DFT results

formula	space group	functional	result	measured
Nb3W(PO4)6	R3	r2SCAN+U	oxygen 2p occupation number per atom 5.0; normalized first moment of the occupied O 2p projected density of states about the VBM -5.46 eV	-
Sr$_{2}$LaPtO$_{6}$	P2$_{1}$/c	r2SCAN	magnetic moment per atom 0.1 μB/atom	-
Ni$_{5}$Zn$_{2}$GaB$_{2}$	P4/mbm	r2SCAN	EFG V$_{zz}$ (Zn) 1.15 ×10²¹ V/m²; η$_{Q}$(Zn) 0.70; absolute value of eQV_zz/h at the zinc nucleus 3.39 MHz; highest ν$_{NQR}$(Zn) 0.942 MHz; EFG V$_{zz}$ (Ga) 2.20 ×10²¹ V/m²; η$_{Q}$(Ga) 0.00	-
BaHgSnS$_{4}$	Pnn2	r2SCAN+rVV10	volume per atom 28 Å^3/atom	volume 27.66 Å³/atom (diffraction)
Ti$_{6}$IrIn	Pm-3	r2SCAN	relative change in magnetic moment per unit volumetric strain, (dM/M)/(dV/V) 4.81; inverse volume compressibility 137 GPa	-
Ta$_{3}$FeRu$_{2}$	Cmmm	r2SCAN	average Bader volume of Ta 14.0 Å^3; average Bader volume of Fe 13.4 Å^3; average Bader volume of Ru 18.3 Å^3	-
Sc$_{6}$MnRu$_{5}$	Immm	r2SCAN	mean Bader effective charge Q$_{B}$ of Sc 1.47 e; mean Bader effective charge Q$_{B}$ of Mn -0.44 e; mean Bader effective charge Q$_{B}$ of Ru -1.67 e	-
LiBe$_{2}$AsH$_{2}$	P2$_{1}$/m	r2SCAN shifted to the HSE06 gap	n (λ = 589 nm, E at 30° to c) 2.23; n (E ∥ b, λ = 589 nm) 2.40; principal refractive index at 589 nm (56° from a) 2.47	-